DFT results

CdHgS3Zn [P3m1] by PET-OMat-S+D3(BJ) (machine-learned potential) => heat of formation -0.55 eV/atom
ordered MgS0.75Te0.25 [Pm], +1.5% uniaxial strain along [010] by SCAN => orientationally averaged effective hole mass (harmonic average) 0.722 m_0
Ba2O6RuSn [C2/m], on the lattice of Sr2RuSnO6 by DFT (r2SCAN) => N(E) within ~0.2 eV of EF 0.370 states/eV per atom, degree of spin polarisation around EF -98.78 %, largest on-site spin moment 1.414 μ_B
AlBaHSi [P3m1], +1% biaxial strain in the (10-10) plane by DFT-PBEsol => lowest ω_opt(Γ) (< 0 if imaginary) 141.1 cm⁻¹
Al4Fe15Ti [P4/mmm] by DFT-PBE => heat of formation -0.18 eV/atom
ordered K0.5Li0.5NbO3 [R3] by WC => heat of formation -2.65 eV/atom
antifluorite dimagnesium stannide by PET-OMat-S (machine-learned potential) => volume 26.3 Å³/atom; vs measured: volume = 25.80 Å³/atom (diffraction)
ordered Hf0.25Zr0.5Ti0.25O2 [Cmm2] by DFT-PBEsol => calculated bandgap 2.59 eV
ScSi4Sn3 [Pm-3m], +1.5% biaxial strain in the (001) plane by DFT-PBE => volume 22.8 Å³/atom
AlBiO3 [P63/mmc] by DFT-PBE => orientationally averaged effective hole mass (harmonic average) 1.266 m_0
Cd2SeTe [P-6m2] by LDA (VWN) => N(E) within ~0.2 eV of EF 0.183 states/eV per atom, average vF 3.866 10⁵ m/s
ordered Cd0.25Zn0.75Te [P3m1] by optB88-vdW => orientationally averaged effective hole mass (harmonic average) 0.205 m_0